First-principles data

formula; symmetry; system; functional; mean atomic volume [Å^3/atom]; observed
AlBeLi2NaS4; P2_1, monoclinic; -; r2SCANh; 19.3; -
ReNaO4; P-1, triclinic; -; PBE; 24.7; -
Ni2CeB2; I4/mmm, tetragonal; -; r2SCAN; 12.6; -
CrMnO4; Pc, monoclinic; -; r2SCAN+U; 10.2; CrMnO4 (Cmcm): volume = 12.84 Å³/atom (298 K, diffraction)
Pd2IrCo2; I4/mmm, tetragonal; -; r2SCAN; 13.5; -
Mo2Ba3O5N2; Imm2, orthorhombic; -; r2SCAN; 14.8; -
RuMn2Br7; C2/m, monoclinic; -; r2SCAN+U+rVV10; 27.1; -
Pt3Tl2Se4; P2/m, monoclinic; -; r2SCAN+rVV10; 23.4; -
AlLuSrO4; I4mm, tetragonal; -; r2SCAN; 11.6; -
MnKP; P4/nmm, tetragonal; -; PBE; 27.8; volume = 23.36 Å³/atom (diffraction)
MnCsIO6; P312, trigonal; -; r2SCAN; 16.8; -
Li7N2Cl; P-3m1, trigonal; -; r2SCANh; 10.7; -
Cs6PtI2; Fm-3m; -; PBE; 66.1; -
U2TcC2; I4/mmm; -; r2SCAN; 15.0; -
Ga2Te5; I4/m, tetragonal; spin-restricted; r2SCAN; 32.8; -
LaEuIr4; F-43m; -; r2SCAN; 18.8; -